DFT results

crystal, symmetry, case, theory, remark, result, measured
dolomite-type MgCdC2O6, -, -1% biaxial strain in the (0001) plane, DFT (PBE), -, strain energy per atom 1.614 meV atom⁻¹; direction-averaged in-plane stress σ_ip (positive for tension) -2.197 GPa, -
antimony(III) iodide, -, "ultrathin sheet, -0.8% biaxial strain in its plane", r2SCAN meta-GGA, -, ionisation energy 6.33 eV, -
HfZrSe2Te2, #10, -, MACE-MPA-0 (machine-learned potential), doubtful: it relaxed to a cell whose proportions differ from the given one's by over 8%; without LO-TO splitting, highest optical phonon frequency at Γ 202 cm^-1, -
GaAlAsSb, Pmm2, -, DFT (PBE), without LO-TO splitting, highest optical phonon frequency at Γ 333 cm^-1, -
B2 ZrIr, -, -, rVV10, -, volume per atom 18.6 Å³ per atom, volume = 18.26 Å³/atom (diffraction)
Al4PAs2Sb, Amm2, -, PET-OMat-S (machine-learned potential), without LO-TO splitting, highest optical phonon frequency at Γ 380 cm^-1, -
WSi3C4, #156, -, DFT (PBE), -, heat of formation -0.03 eV per atom, -
MoCr2Si6, C222, +0.5% biaxial strain in the (010) plane, MACE-MPA-0+D3(BJ) (machine-learned potential), -, volume per atom 12.3 Å³ per atom, -
WMoS2Se2, -, ultrathin sheet, optB86b-vdW, -, E_vac − E_CBM 4.16 eV, -
Pt3NiSi4, #6, "+2% biaxial strain in the (001) plane, other dimensions held", DFT (PBE), -, calculated electronic band gap 0.00 eV, -
Pb2Ni2Te5, #164, -, DFT-LDA, -, N(E) within ~0.2 eV of E_F 0.603 states/eV per atom, -
SnGeSi2O8, #5, -, r2SCAN meta-GGA, -, lattice parameter along the a axis 7.113 angstrom; cell length b 7.090 angstrom; unit-cell parameter c 7.183 angstrom; crystal density 3.442 g/cc; average distance from each atom to its closest neighbor 1.660 angstrom; β (conventional cell) 90.11 degrees, -
TiFe3Co2, #65, -3% biaxial strain in the (010) plane, RPBE, doubtful, N(E) within ~0.2 eV of E_F 0.675 states/eV per atom; spin polarisation in the vicinity of the Fermi level -30.85 %; largest on-site spin moment 2.499 μB, -
hafnium oxysulfide, #198, -, PET-MAD-S 1.6+D3(BJ) (machine-learned potential), -, volume per atom 15.1 Å³ per atom, -
SbFeNi2O6, #14, -, PBE+U, -, heat of formation -1.53 eV per atom, -
LuScTa2O8, Cm, -2% uniaxial strain along [100], DFT (PBE), -, volume per atom 14.5 Å³ per atom, -
PtCu2Al, R-3m, -, PW91, -, N(E) within ~0.2 eV of E_F 0.288 states/eV per atom, -
4H-carborundum, #186, -2.4% biaxial strain in the (0001) plane, PBEsol+D3(BJ), -, calculated lowest direct bandgap 3.121 eV, "unstrained SiC (3C, F-43m): smallest direct gap = 5.8 eV (X5v-X1c critical point transition, assigned with band calculation, reflectivity)"
gallium monophosphide, #187, -, r2SCAN meta-GGA, -, volume per atom 17.4 Å³ per atom, GaP (F-43m): volume = 20.24 Å³/atom (diffraction)
Fe5Pt2Ni3, #123, +1% biaxial strain in the (001) plane, WC, -, magnetic moment 1.62 μ_B/atom, -
Ag2Cu2OS, #35, -3% uniaxial strain along [100], DFT (PBE), -, lattice parameter along the a axis 6.111 angstrom; cell length b 7.745 angstrom; unit-cell parameter c 4.824 angstrom; crystal density 5.686 g/cc; average distance from each atom to its closest neighbor 1.991 angstrom; shortest S–neighbor distance in the first coordination shell 2.118 angstrom, -
Pt2Pd2GeSi3, Pm, -1.5% biaxial strain in the (001) plane, DFT-LDA, -, longest Ge bond length in the first coordination shell 2.810 angstrom; strain along the (001) plane normal 1.718 %, -
KTiOSe, Pmm2, -, r2SCAN meta-GGA, -, magnetic moment 0.25 μ_B/atom, -
cubic SrVO3, Pm-3m, spins ferromagnetic, LAK, doubtful, volume per atom 11.7 Å³ per atom, SrVO3 (Pm-3m): volume = 11.32 Å³/atom (diffraction)